First-principles data

* hexagonal ZrNbN2 in P-6m2, #187: PET-OMAD-S (machine-learned potential) volume 11.0 Å^3/atom
* trigonal Cu5MgO6 in P3m1, #156: DFT-PBE volume 11.8 Å^3/atom
* Mg2CdCaSe4 in Cm, +1% biaxial strain in the (001) plane: SevenNet-l3i5 (machine-learned potential) volume 30.0 Å^3/atom
* Pd4SiGe3 in Pm: MACE-MPA-0 (machine-learned potential) volume 16.0 Å^3/atom
* monoclinic Bi3SbTe6 in Pm, #6, under biaxial strain of +3% in the (001) plane: PBE+D3(BJ) volume 34.0 Å^3/atom
* tetragonal BTaO4 in I41/amd, #141: r2SCAN+D3(BJ) volume 8.8 Å^3/atom [experiment: volume = 8.82 Å³/atom (diffraction)]
* BiTaTe4 in R-3m: DFT-PBEsol volume 28.7 Å^3/atom
* cubic AgSe in F-43m, #216: MS2 volume 25.3 Å^3/atom
* orthorhombic WTiSi4 in Amm2, #38: DFT-PBE volume 14.1 Å^3/atom
* rhombohedral AlGa2InO6 in R3, #146, 54% unlike-species pairs, R3 ordering: PET-OMAD-S (machine-learned potential) volume 10.1 Å^3/atom
* CrFeNi2 in Pmmm, -0.8% biaxial strain in the (001) plane: MEAM (force field) volume 11.3 Å^3/atom
* monoclinic TiZrHf2Si4 in Pm, #6, under biaxial strain of +0.75% in the (100) plane: PET-OMAD-S (machine-learned potential) volume 16.5 Å^3/atom
* TaWSe2Te2 in P3m1: rev-vdW-DF2 volume 23.8 Å^3/atom
* orthorhombic Au2K2GeSe4 in Fddd, #70: DFT-PBE volume 29.8 Å^3/atom
* tetragonal NaAgO in P4/mmm, #123, 2.5 GPa: PW91 volume 15.4 Å^3/atom [experiment: NaAgO (I-4m2) at ambient pressure: volume = 17.37 Å³/atom (diffraction)]
* trigonal Cu2AgSb in P3m1, #156: DFT-PBE volume 17.7 Å^3/atom
* orthorhombic Na2Ge2Se5 in Cmcm, #63, -2.4% axial strain in the [010] direction: DFT-PBEsol volume 26.9 Å^3/atom [experiment: unstrained Na2Ge2Se5 (Cmcm): volume = 27.66 Å³/atom (diffraction)]
* tetragonal Sn2PbBaO6 in P4/mmm, #123, +0.5% axial strain in the [001] direction: DFT (r2SCAN) volume 13.9 Å^3/atom
* rock-salt lead monoselenide in Fm-3m, #225: DFT-PBE volume 30.0 Å^3/atom [experiment: volume = 28.45 Å³/atom (120 K, diffraction)]
* Ag2HgI4 in I-4, +2.4% biaxial strain in the (001) plane: DFT-PBEsol volume 36.4 Å^3/atom [experiment: unstrained Ag2HgI4 (I-4): volume = 36.01 Å³/atom (diffraction)]
* orthorhombic Cu2KRbO4 in Amm2, #38, under biaxial strain of -0.8% in the (001) plane: MACE-MPA-0+D3(BJ) (machine-learned potential) (remark: doubtful: it relaxed to a cell whose proportions differ from the given one's by over 8%) volume 17.9 Å^3/atom
* monoclinic Ga4SrCsH4 in P2/m, #10: PET-OMat-S (machine-learned potential) volume 19.2 Å^3/atom
* willemite-II trisilicon tetranitride, 6 GPa: TPSS volume 9.4 Å^3/atom [experiment: Si3N4 (P63/m) at ambient pressure: volume = 10.40 Å³/atom (295 K, diffraction)]
* orthorhombic CuYLaO4 in Aem2, #39: DFT-PBE volume 13.3 Å^3/atom
* rhombohedral AlInO3 in R32, #155, +2.25% axial strain in the [1-100] direction: DFT-PBEsol volume 10.7 Å^3/atom
* rhombohedral ZnCd4S3Se2 in R3m, #160: MACE-MPA-0 (machine-learned potential) volume 26.5 Å^3/atom
* LiCuB2C2 in Imm2, +1.6% uniaxial strain along [001]: PET-OMAD-S (machine-learned potential) volume 8.1 Å^3/atom
* Zn2SSe in P3m1: PW91 volume 21.7 Å^3/atom
* trigonal NiIrCoSi6 in P3m1, #156: DFT (r2SCAN) volume 13.5 Å^3/atom
* monoclinic Ge2SSe3 in C2, #5, under biaxial strain of -1% in the (100) plane: DFT-PBE volume 28.3 Å^3/atom
* L12 Au3Ni, +3% axial strain in the [110] direction: MACE-MPA-0 (machine-learned potential) volume 16.5 Å^3/atom
* CrS2 in P-3m1: rVV10 volume 17.7 Å^3/atom